{"compound": "ordered Ge2.5Si0.5N4", "space_group": "#6", "system": "+2% [001] uniaxial strain, lateral dimensions fixed", "method": "GGA-PBE", "calculated direct band gap [eV]": 2.002}
{"compound": "Sn2GeTe3", "space_group": "#164", "method": "GGA-PBE", "remark": "doubtful: the gap is so narrow that the bands may be crossed or inverted", "calculated energy gap [eV]": 0.14}
{"compound": "PdAuSn8", "space_group": "C222", "method": "GGA-PBE", "volume per atom [Å³ per atom]": 25.5}
{"compound": "lithium indate (LiInO2)", "space_group": "#129", "system": "(001) in-plane biaxial strain of -1.5%", "method": "PBE+D3(BJ)", "strain perpendicular to the (001) plane [%]": 1.010}
{"compound": "zirconium disulphide (ZrS2)", "system": "2D sheet, uniaxial Δa/a0 = +4%, with a the shortest lattice vector", "method": "r²SCAN", "E_strained − E_unstrained [meV atom⁻¹]": 14.13, "uniaxial stress (tension positive) [N/m]": 2.832}
{"compound": "germanium carbide (GeC)", "space_group": "#194", "system": "P63/mmc symmetry prior to optimization", "method": "PBEsol+D3(BJ)", "volume per atom [Å³ per atom]": 16.9}
{"compound": "CoIn2", "space_group": "#139", "method": "GGA-PBE", "density [g/cm³]": 8.323, "average nearest-neighbor distance [Å]": 2.727, "length of lattice vector a [Å]": 3.119, "cell length c [Å]": 11.84, "mean bond length between the Co site and its 12 nearest neighbours [Å]": 2.858, "measured": "CoIn2 (CuMg2 type, Fddd): density 8.68 g/cm³"}
{"compound": "WSTe", "space_group": "#160", "method": "DFT-LDA", "calculated energy gap [eV]": 0.47}
{"compound": "ordered Ge0.75Si0.25O2", "space_group": "#3", "system": "(100) in-plane biaxial strain of -2.25%", "method": "GGA-PBEsol", "E_strained − E_unstrained [meV atom⁻¹]": 14.65, "mean biaxial stress (tension positive) [GPa]": -11.70}
{"compound": "CsCl-type AgZn", "method": "MACE-MPA-0 (machine-learned potential)", "volume per atom [Å³ per atom]": 16.1, "measured": "volume 15.72 Å³/atom (diffraction)"}
{"compound": "rock-salt zinc telluride", "method": "GGA-PBE", "K0 [GPa]": 56, "measured": "ZnTe (cubic ZnS type, F-43m): bulk modulus 51 GPa (mean cation polyhedral modulus, equals crystal's by symmetry)"}
{"compound": "Ag3SCl", "space_group": "#146", "method": "GGA-PBEsol", "formation enthalpy [eV/atom]": -0.18}
{"compound": "TaNb4CN4", "space_group": "#156", "method": "GGA-PBEsol", "calculated energy gap [eV]": 0.00}
{"compound": "SnGe3Se4", "space_group": "Pm", "method": "rev-vdW-DF2", "remark": "doubtful: it includes the strain energy of another functional's geometry", "energy difference ΔE with respect to the Cm ordered configuration [meV atom⁻¹]": -0.311}
{"compound": "orthorhombic calcium dichloride", "space_group": "#58", "system": "(100) in-plane biaxial strain of -1%", "method": "HSE", "calculated direct band gap [eV]": 6.997, "measured": "unstrained CaCl2 (Pnnm): band gap 10.5 eV (single crystal, XPS and quantum yield)"}
{"compound": "λ-manganese(IV) oxide", "system": "without spin polarization", "method": "WC", "remark": "doubtful: it includes the strain energy of another functional's geometry", "energy difference ΔE with respect to the ferromagnetically initialised state [meV per Mn atom]": 1066}